ZnSc<sub>2</sub>LuN [P4/mmm] by PBEsol → formation enthalpy -0.99 eV atom⁻¹
IrGe [P63mc] by RPA@r2SCAN → formation enthalpy 0.35 eV atom⁻¹; vs experiment: IrGe (Pnma): formation enthalpy = -66.21 kJ/mol (direct synthesis calorimetry)
Ni<sub>7</sub>PtPdFe<sub>3</sub> [Pmmm] by HSE06 → formation enthalpy -0.28 eV atom⁻¹
Be<sub>2</sub>KBO<sub>3</sub>Br<sub>2</sub> [R32] by SevenNet-l3i5 (machine-learned potential) → formation enthalpy -2.27 eV atom⁻¹
RhLiSi<sub>2</sub> [P4/nmm] by r2SCAN+SOC → formation enthalpy -0.42 eV atom⁻¹
Al<sub>3</sub>Cu<sub>4</sub> [C2/m] by PET-MAD-S 1.6 (machine-learned potential) (remark: doubtful: it relaxed to a cell whose proportions differ from the given one's by over 8%) → formation enthalpy -0.15 eV atom⁻¹
Na<sub>2</sub>BeSiTeSe<sub>3</sub> [P1] by BEEF-vdW (remark: doubtful: it includes the strain energy of another functional's geometry) → formation enthalpy -0.72 eV atom⁻¹
AuCaSrN [Cmcm] by r2SCAN+SOC (remark: doubtful: it includes the strain energy of another functional's geometry) → formation enthalpy -0.86 eV atom⁻¹
Co<sub>3</sub>Al<sub>3</sub>Ti<sub>2</sub> [R-3m] by LDA (remark: doubtful: it includes the strain energy of another functional's geometry) → formation enthalpy -0.39 eV atom⁻¹
CaCrIrGe2 [I-4m2] by r²SCAN → formation enthalpy -0.57 eV atom⁻¹
Pb<sub>5</sub>S<sub>2</sub>Se<sub>2</sub>Te [C2/m] by r²SCAN → formation enthalpy -0.62 eV atom⁻¹
Zn<sub>3</sub>Nb<sub>4</sub> [P6/mmm] by LDA → formation enthalpy -0.14 eV atom⁻¹
SnSiP<sub>2</sub> [I-42d] by LDA (remark: doubtful: it includes the strain energy of another functional's geometry) → formation enthalpy 0.03 eV atom⁻¹
AlHf<sub>2</sub>C MAX phase [P6<sub>3</sub>/mmc] by optB86b-vdW → formation enthalpy -0.76 eV atom⁻¹
In<sub>2</sub>Bi<sub>2</sub>La<sub>2</sub>O [I4/mmm] by PBEsol → formation enthalpy -0.70 eV atom⁻¹
Zn<sub>4</sub>SSe<sub>3</sub> [Pmc2<sub>1</sub>] by PET-MAD-S 1.6 (machine-learned potential) → formation enthalpy -0.90 eV atom⁻¹
VCoGe [I4mm] by r²SCAN → formation enthalpy -0.05 eV atom⁻¹
CsBrF<sub>2</sub> [R-3m] by r²SCAN → formation enthalpy -1.95 eV atom⁻¹
PbSn<sub>3</sub>Co<sub>2</sub> [Fmm2] by r²SCAN → formation enthalpy 0.20 eV atom⁻¹
Al<sub>3</sub>CuRu<sub>2</sub> [P4/mmm] by RPA@r2SCAN → formation enthalpy -0.57 eV atom⁻¹
Zr<sub>5</sub>AlC<sub>6</sub> [C2/m] by PET-MAD-S 1.6 (machine-learned potential) → formation enthalpy -0.74 eV atom⁻¹
MoZrN<sub>2</sub> [P3m1] by PET-OMat-S (machine-learned potential) → formation enthalpy -0.98 eV atom⁻¹
LiLa2TaO6 [P21/c] by PBEsol → formation enthalpy -3.19 eV atom⁻¹
Pd<sub>7</sub>Ta [Fm-3m] by RPA@r2SCAN → formation enthalpy -0.28 eV atom⁻¹
Nb2Pt2Se5Te3 [P3m1] by r2SCAN+rVV10 → formation enthalpy -0.55 eV atom⁻¹
OsNiBa<sub>2</sub>O<sub>6</sub> [Fm-3m] by r²SCAN (remark: doubtful: it includes the strain energy of another functional's geometry) → formation enthalpy -2.05 eV atom⁻¹
GeIrF<sub>6</sub> [P3] by MS-B86bl (remark: doubtful: it includes the strain energy of another functional's geometry) → formation enthalpy -1.46 eV atom⁻¹
Pb5SSe4 [Immm] by PBEsol → formation enthalpy -0.54 eV atom⁻¹
SnMg<sub>2</sub>Se<sub>4</sub> [I-42m] by BLYP+D3(BJ) → formation enthalpy -0.92 eV atom⁻¹
Pd<sub>5</sub>As [C2/m] by HSE06 → formation enthalpy -0.42 eV atom⁻¹
Au<sub>3</sub>PdNi<sub>8</sub> [P-6m2] by LDA (remark: doubtful: it includes the strain energy of another functional's geometry) → formation enthalpy 0.27 eV atom⁻¹
BaLaC [P4/nmm] by MS-B86bl (remark: doubtful: it includes the strain energy of another functional's geometry) → formation enthalpy 0.15 eV atom⁻¹